First-principles data

CrRuP (Pnma, No. 62), +2.4% (001) biaxial strain, out-of-plane dimension fixed by hybrid DFT (HSE06) -> calculated bandgap 0.22 eV
SiGe (Pmma, No. 51) by PET-MAD-S 1.6 (machine-learned potential) -> cell volume per atom 21.4 A^3/atom
PtPd3Ni4 (I4/mmm, No. 139) by DFT (r2SCAN) -> net magnetization 0.60 μ_B/atom
BTe3O3F15 (P63/m), +1.5% biaxial strain in the (0001) plane by PBEsol+D3(BJ) -> calculated smallest valence-to-conduction band gap at the same k-point 4.380 eV
Ga3Al3Sb2PAs3 (Cm, No. 8), -1.5% [100] uniaxial strain by hybrid DFT (HSE06) -> cell volume per atom 24.1 A^3/atom
CuAgC4N6 (Amm2, No. 38), +1% equibiaxial strain in (001) by r²SCAN0 -> calculated smallest valence-to-conduction band gap at the same k-point 4.713 eV
Mn3ZnGe2 (P6/mmm, No. 191) by DFT-PBEsol -> formation energy per atom 0.03 eV/atom
Nb6Re (R-3) by DFT (LDA) -> D(E) averaged from about 0.2 eV below to about 0.2 eV above EF 0.961 states/eV per atom
magnesium orthosilicate (Cmc21, No. 36) by hybrid DFT (HSE06) -> cell volume per atom 8.6 A^3/atom; vs measured: Mg2SiO4 (Pnma): volume 10.37 Å³/atom (298 K, diffraction)
LiIr2AgO6 (R3), +2% uniaxial strain along [11-20] by DFT-PBEsol -> strain averaged over the two transverse directions -0.854 %
PbCoF4 (C2/m, No. 12) by DFT-PBEsol -> cell volume per atom 15.0 A^3/atom
Pb2Si3O8 (C2/m, No. 12) by hybrid DFT (HSE06) -> calculated smallest valence-to-conduction band gap at the same k-point 4.879 eV